Computed values

PET-MAD-S 1.6 (machine-learned potential) predicts that tetragonal SrCaW2O8 (I-4) has a volume of 14 Å³/atom. rev-vdW-DF2 predicts that trigonal Ti3S2Se2Te2 (P3m1) has a volume of 22 Å³/atom. SevenNet-l3i5 (machine-learned potential) predicts that rhombohedral MnAgCu2 (R-3m) (under 5 GPa) has a volume of 14 Å³/atom. PET-MAD-S 1.6 (machine-learned potential) gives Y6Te2S (C2/m) (remark: doubtful: the cell's symmetry or starting geometry may have kept it from a lower structure) a volume of 31 Å³/atom. EAM (force field) gives monoclinic Zr2Co2Cu (C2/c) (remark: doubtful: it relaxed to a cell whose proportions differ from the given one's by over 8%) a volume of 15 Å³/atom. rev-vdW-DF2 predicts that hexagonal TaNbS4 (P-6m2) has a volume of 19 Å³/atom. PBEsol predicts that trigonal B5AlP5As (P3m1) ([11-20] axis strained uniaxially by -1.5%) has a volume of 13 Å³/atom. PBEsol gives tetragonal Hf2IrRhMn2Ga2 (P-4m2) a volume of 15 Å³/atom. SevenNet-0 (machine-learned potential) predicts that Sr5CaCd4 (P4/mmm) (+1% biaxial strain in the (001) plane) has a volume of 37 Å³/atom. PET-OMat-S (machine-learned potential) predicts that LaPt (P63/mmc) has a volume of 27 Å³/atom. GFN1-xTB (tight binding) gives orthorhombic B3AlN3As (Pmm2) a volume of 10 Å³/atom. rVV10 gives orthorhombic C6H11AuCl2S3 (P2_12_12_1) ([001] axis strained uniaxially by +1%) a volume of 12 Å³/atom. Experiment gives unstrained C6H11AuCl2S3 (P212121) a volume of 12.47 Å³/atom (173 K, diffraction). PET-MAD-S 1.6 (machine-learned potential) predicts that orthorhombic In2BiS4 (Imma) ([010] axis strained uniaxially by +4.5%) (remark: doubtful: it relaxed to a cell whose proportions differ from the given one's by over 8%) has a volume of 26 Å³/atom. EAM (force field) gives tetragonal TaPt2Ni (I-4m2) a volume of 14 Å³/atom. SCAN+rVV10 gives tetragonal NaBaAgTiS4 (I-4) a volume of 24 Å³/atom. PET-OMat-S (machine-learned potential) predicts that CoCu6Al7 (P2/m) (-1.5% biaxial strain in the (001) plane) has a volume of 13 Å³/atom. PBEsol predicts that orthorhombic InGa3As2Sb2 (Pmm2) has a volume of 27 Å³/atom. rigid-ion Morse (force field) gives Sr2SnO4 (Cmce) (remark: doubtful) a volume of 15 Å³/atom. r²SCAN gives MnP-type NiGe a volume of 13 Å³/atom. Experimentally, it has a volume of 13.40 Å³/atom (diffraction). GFN1-xTB (tight binding) gives CrRu8 (I4/mmm) a volume of 14 Å³/atom. PET-MAD-S 1.6 (machine-learned potential) predicts that monoclinic BaAgN (C2/c) ([010] axis strained uniaxially by -1.2%) has a volume of 23 Å³/atom. HSE06+D3 gives beta-acetonitrile (C2H3N) (Cmc2_1) (under 6 GPa) a volume of 8 Å³/atom. As measured, C2H3N (Cmc21) at ambient pressure has a volume of 10.74 Å³/atom (206 K, diffraction). PBEsol+D3 gives tetragonal CsBe4As3 (P4/mmm) a volume of 18 Å³/atom. LDA gives β-InSe ([0001] axis strained uniaxially by +2%) a volume of 29 Å³/atom.